MS0 run on rhombohedral PbSnO₃ (R3̄), at 9 GPa finished: atomic volume = 14.6 A^3/atom; vs experimental value: PbSnO3 (Fd-3m) at ambient pressure: volume = 15.39 Å³/atom (diffraction)